{"compound": "AuBiO2", "space_group": "P21/m", "system": "(010) surface, 10.9 Å film", "method": "HSE06 hybrid DFT", "theoretical energy band gap [eV]": 2.5}
{"compound": "CrB-type LaGa", "system": "(100) surface plane, 6.7-Å-thick slab", "method": "DFT (PBEsol)", "theoretical energy band gap [eV]": 0.0}
{"compound": "CsScS2", "space_group": "P63/mmc", "system": "(11-20) surface plane, 7.7-Å-thick slab", "method": "HSE06 hybrid DFT", "theoretical energy band gap [eV]": 3.2}
{"compound": "RhPdAs", "system": "(100) film, about 8 Å thick (on the ordered crystal's own axes), with Cu for the outermost Rh", "method": "HSE06 hybrid DFT", "theoretical energy band gap [eV]": 0.0}
{"compound": "LaPt2Zn2", "space_group": "I4/mmm", "system": "(100) surface plane, 6.0-Å-thick slab", "method": "r2SCAN meta-GGA", "theoretical energy band gap [eV]": 0.0}
{"compound": "Li2SrGeS4", "space_group": "I-42m", "system": "(100) surface, 13.0 Å film", "method": "DFT (PBEsol)", "theoretical energy band gap [eV]": 2.3, "measured": "bulk Li2SrGeS4 (I-42m): band gap 3.75 eV (powder, optical absorption edge)"}
{"compound": "Fe4Ni5", "space_group": "Immm", "method": "DFT (PBEsol)", "theoretical energy band gap [eV]": 0.0}
{"compound": "TiAlBr5Cl", "space_group": "P1", "method": "HSE06 hybrid DFT", "theoretical energy band gap [eV]": 2.1}
{"compound": "rhombohedral LaGaO3", "space_group": "R-3c", "method": "DFT-LDA", "theoretical energy band gap [eV]": 3.6, "measured": "LaGaO3 (Pnma): band gap 4.4 eV"}
{"compound": "vanadium ditelluride", "space_group": "R3m", "system": "ultrathin sheet, 4 layers thick", "method": "r2SCAN+rVV10", "remark": "doubtful: the gap is so narrow that the bands may be crossed or inverted", "theoretical energy band gap [eV]": 0.1}
{"compound": "AuBi", "space_group": "P63/mmc", "method": "optB88-vdW", "theoretical energy band gap [eV]": 0.0}
{"compound": "Pd8AuZn2", "space_group": "C2/m", "system": "(001) surface plane, 11.8-Å-thick slab", "method": "HSE12", "theoretical energy band gap [eV]": 0.0}
{"compound": "Ta2RuCoSi2", "space_group": "R-3m", "method": "HSE06 hybrid DFT", "theoretical energy band gap [eV]": 0.0}
{"compound": "ZnCd3Te4", "space_group": "P1", "method": "evGW0@r2SCAN", "theoretical energy band gap [eV]": 1.8}
{"compound": "V5Cr4Zn", "space_group": "P4/mmm", "method": "HSE12s", "theoretical energy band gap [eV]": 0.0}
{"compound": "Al5GaN2P3As", "space_group": "Cm", "method": "DFT (PBEsol)", "remark": "doubtful: the gap is so narrow that the bands may be crossed or inverted", "theoretical energy band gap [eV]": 0.1}
{"compound": "SrHN", "space_group": "I4mm", "system": "(100) surface plane, 9.4-Å-thick slab", "method": "HSE12", "theoretical energy band gap [eV]": 1.4}
{"compound": "NaSbS2", "space_group": "C2/m", "method": "PBEsol+D3", "theoretical energy band gap [eV]": 0.9, "measured": "NaSbS2 (C2/c): optical gap 1.73 eV (at room temperature, by diffuse reflectance, on a powder)"}
{"compound": "Tl2CSe3", "space_group": "C2/c", "method": "HSE06 hybrid DFT", "theoretical energy band gap [eV]": 2.0}
{"compound": "V5Al2", "space_group": "C2/m", "system": "(100) surface plane, 4.6-Å-thick slab", "method": "DFT-LDA", "theoretical energy band gap [eV]": 0.0}
{"compound": "Y5Cu4Al", "space_group": "P4/mmm", "system": "(110) surface, 4.9 Å film", "method": "HSE06 hybrid DFT", "theoretical energy band gap [eV]": 0.0}
{"compound": "IrB2", "space_group": "Pmmn", "method": "WC", "theoretical energy band gap [eV]": 0.0}
{"compound": "Ag2HgSI2", "space_group": "Cmc21", "system": "(100) surface plane, 20.3-Å-thick slab", "method": "r2SCAN+rVV10", "theoretical energy band gap [eV]": 1.8}
{"compound": "YMn2PN", "space_group": "Cmcm", "system": "(100) surface, 5.4 Å film", "method": "HSE12s", "theoretical energy band gap [eV]": 0.0}